Computed values

At the r2SCAN level, Mn9Nb2Sc (C2/m, No. 12) shows a magnetic moment of 0.00 μB/atom.
According to r²SCAN+U, FeVO4 (C2/m) has a volume of 11.7 Å³/atom. Measurements on FeVO4 (Cmcm) find a volume of 11.86 Å³/atom (diffraction).